First-principles data

Formula, Symmetry, System, Method, Remark, net spin moment [μB/atom], lab value
Fe2P2O7, #12, -0.5% uniaxial strain along [010], TPSS, -, 0.73, -
CrMnAs2, #31, +0.5% biaxial strain in the (100) plane, GGA-PBEsol, -, 0.75, -
Cs2MoOBr5, I4mm, -, HSE, -, 0.11, -
CoPd3, Pmmn, spins parallel, AM05, -, 0.76, "CoPd3 (phase not stated): saturation moment per atom = 0.85 μB (extrapolated to 0 K and infinite field, magnetic induction)"
B2 TiAu, #221, at 2.5 GPa, HSE, doubtful, 0.66, -
cubic Laves phase YCo2, #227, -1.6% biaxial strain in the (111) plane, PBEsol+SOC, -, 0.49, "unstrained YCo2 (amorphous): saturation moment per atom = 1.07 μB (approximate, moment per Co atom)"
FeIrPdGa, #216, -, r²SCAN+rVV10, doubtful, 0.95, -
Na2UF6, P321, -, HSE, -, 0.22, -
WCo4, #87, -, GGA-PBEsol, -, 0.69, -
MnBAsO, #26, at 3 GPa, rMS-RPBEl, -, 0.00, -
SrMnCl4, #10, spins parallel, DFT-LDA, -, 0.83, -
Fe3Cu5, #10, at 8 GPa, GGA-PBEsol, doubtful, 0.00, -
SbNiF6, #148, at 4.5 GPa, HSE, -, 0.13, -
HoTeH, #187, -, GGA-PBEsol, not the ground state, 1.30, -
MnCoGe, Pnma, +2.25% shear strain between [100] and [001], GGA-PBEsol, -, 1.21, "unstrained MnCoGe (Pnma): saturation moment per atom = 1.29 μB (polycrystal, 2 K, magnetometry to 7 T)"
C12H10CuN12, P-1, -0.75% biaxial strain in the (001) plane, HSE06+D3(BJ), -, 0.03, -